## ErTa4C5 (R-3m)
DFT-r2SCAN results
logarithmic average phonon frequency ω_log in r2SCAN: 20.2 meV
λ_L (clean limit, r2SCAN): 52 nm
intrinsic coherence length ξ_0 from r²SCAN: 50 nm
relative spread of the superconducting gap Δ_k across the Fermi surface in r2SCAN: 40 %
λ⟨ω²⟩ (r2SCAN): 1191 meV²
clean-limit depairing current density: 74 MA/cm²

## orthorhombic K2PdS2 (Immm)
DFT-HSE06 results
theoretical lowest direct bandgap: 2.81 eV
theoretical density: 3.39 g/cc
formation energy ΔE_cp relative to the most competing phases: -59 meV per atom

## monoclinic KNdPdO3 (C2/m)
DFT-r2SCAN results
formation energy from the elements: -2.16 eV per atom

## triclinic Hg2WTe2O8 (P-1)
DFT-r2SCAN results
total magnetic moment per atom: 0.00 μ_B/atom

## BaTa2O3(AsO4)2 (R32)
DFT-r2SCAN results
total magnetic moment per atom: 0.00 μ_B/atom

## orthorhombic PbGe4S5 (Amm2)
vdW-DF3-opt2 results
theoretical density: 4.94 g/cc

## rhombohedral Zn3Si2S3 (R3m)
DFT-r2SCAN results
ε_∞: 7.90
lowest optical phonon frequency at Γ: 54 cm^-1
highest phonon frequency at Γ with the non-analytical term correction: 528 cm^-1
reciprocal effective permittivity for polarons (1/ε∞ − 1/ε0): 0.0489

## tetragonal PrPd5Zn2(116) slab (I4/mmm)
DFT-PBEsol results
workfunction: 4.06 eV

## monoclinic As4Te3S3 (P21)
DFT-r2SCAN results
volume per atom: 29.1 Å3/atom

## titanite-type CaGe2O5 (C2/c)
DFT-r2SCAN results
m_h* along the heaviest direction: 7.47 m_0
splitting between the top two valence bands at the VBM: 0.33 eV
minimum energy separation to the next conduction band for states near the CBM: 2.46 eV
smallest separation ΔE_min to the next band for near-edge hole states: 0.13 eV
energy of the lowest opposite-spin conduction state above the conduction band minimum: 0.00 eV
splitting between the spin-up and spin-down valence band maxima: 0.00 eV

## monoclinic Rb7Au3W2O8 (Cm)
r2SCAN+rVV10 results
total magnetic moment per atom: 0.00 μ_B/atom

## tetragonal Cs2VOF5 (I4mm), gap: HSE06, wavelength: 589, thickness: 500
PBEsol with independent particles and HSE06's gap, at long wavelengths results
independent-particle refractive index in the long-wavelength limit: 1.63
independent-particle birefringence Δn in the long-wavelength limit: 0.117

## Ca2Nb2O7 (Cc)
DFT-r2SCAN results
theoretical lowest direct bandgap: 2.08 eV

## rhombohedral TaB2PO8 (R3)
r2SCAN+rVV10 results
theoretical density: 3.28 g/cc
formation energy ΔE_cp relative to the most competing phases: 191 meV per atom
E_coh: 6.50 eV per atom

## CaAlB4 (Cmmm)
DFT-r2SCAN results
volume per atom: 10.2 Å3/atom

## rhombohedral Na2SnTeO6 (R-3)
DFT-HSE06 results
volume per atom: 11.5 Å3/atom
experimental value: Na2SnTeO6 (P21/c): volume = 11.35 Å³/atom (diffraction)

## SrUON2 (P4/mmm)
DFT-r2SCAN results
remark: without LO-TO splitting
top zone-centre optical mode: 526 cm^-1

## Zr2SbN (P63/mmc)
r2SCAN+rVV10 results
volume per atom: 17.3 Å3/atom

## monoclinic NaLi4ReO6 (C2)
DFT-r2SCAN results
theoretical density: 4.93 g/cc
formation energy ΔE_cp relative to the most competing phases: 40 meV per atom
E_coh: 4.72 eV per atom

## tetragonal LiAcSb2Se (P4/nmm)
r2SCAN+rVV10, for the best-conducting or the mean polarisation results
remark: above a zero of ε1 at 2.99 eV that is too damped to count
lowest plasmon energy for the most conductive or the average polarisation: 12.63 eV

## TaAs (P-6m2)
DFT-r2SCAN results
minimum eigenvalue of the electron-phonon resistivity tensor ρ_e-ph at 300 K: 13.53 micro-ohm cm
resistivity anisotropy ρ_max/ρ_min: 2.68
Ziman resistivity ρ_e-ph at T = 77 K (r²SCAN): 3.30 micro-ohm cm
phonon-limited (1/ρ)(dρ/dT) at T = 300 K from r2SCAN: 0.371 % per K
Drude mean free time of electrons at 300 K from the r2SCAN functional: 57.6 fs
Drude plasma frequency calculated with r2SCAN: 1.91 eV

## trigonal AcTh2BiSb2 (P-3m1)
DFT-r2SCAN results
theoretical density: 9.03 g/cc
formation energy ΔE_cp relative to the most competing phases: 44 meV per atom
E_coh: 4.92 eV per atom
density of states at the Fermi level: 0.60 per eV per atom

## orthorhombic BaRhH2 (Cmcm)
r2SCAN+rVV10, from the Fermi surface results
mean free-carrier plasma frequency ω_pl: 3.15 eV

## hexagonal KMg(CO3)F (P-6)
DFT-r2SCAN results
total magnetic moment per atom: 0.00 μ_B/atom